Ga4 K1 Na3 Te6 [C2/m, No. 12] / HSE06 hybrid DFT / computed lowest direct bandgap: 1.80 eV / computed band-gap energy (incl. SOC): 1.69 eV
β-MgMoO4 / HSE06 hybrid DFT / computed lowest direct bandgap: 5.23 eV / computed band-gap energy (incl. SOC): 5.20 eV [expt.: optical gap 4.97 eV (the energy at which the edge's Urbach tails converge, from 100 to 500 K, by optical absorption, on a single crystal), band gap 4.97 eV (single crystal, optical absorption edge)]
C1 O1 Rb1 [I4/mmm, No. 139] / HSE06 hybrid DFT / computed lowest direct bandgap: 3.52 eV / computed band-gap energy (incl. SOC): 3.50 eV
MgZnSeS [P3m1] / HSE06 hybrid DFT / computed lowest direct bandgap: 3.09 eV / computed band-gap energy (incl. SOC): 2.97 eV
Ag2 As1 K1 O4 [I-42m, No. 121] / HSE06 hybrid DFT / computed lowest direct bandgap: 2.78 eV
As4 Be2 Si1 Sn1 [I-4, No. 82] / HSE06 hybrid DFT / computed lowest direct bandgap: 1.69 eV / computed band-gap energy (incl. SOC): 1.20 eV
Cl1 Gd1 H2 O2 [P2_1/m, No. 11] / HSE06 hybrid DFT / computed lowest direct bandgap: 6.37 eV / computed band-gap energy (incl. SOC): 6.22 eV
In3 Se6 Y1 [R3, No. 146] / HSE06 hybrid DFT / computed lowest direct bandgap: 1.19 eV / computed band-gap energy (incl. SOC): 0.99 eV
corundum-type Mg4Ta2O9 [P-3c1, No. 165] / HSE06 hybrid DFT / computed lowest direct bandgap: 5.98 eV / computed band-gap energy (incl. SOC): 5.92 eV
Dy2 O13 Te5 [P-1, No. 2] / HSE06 hybrid DFT (remark: 4f levels left out) / computed lowest direct bandgap: 4.26 eV
Gd1 Hg1 Rb1 Se3 [Cmcm, No. 63] / HSE06 hybrid DFT / computed lowest direct bandgap: 2.22 eV / computed band-gap energy (incl. SOC): 2.13 eV
Ag2HgSnTe3S [Cm] / HSE06 hybrid DFT / computed lowest direct bandgap: 0.53 eV / computed band-gap energy (incl. SOC): 0.37 eV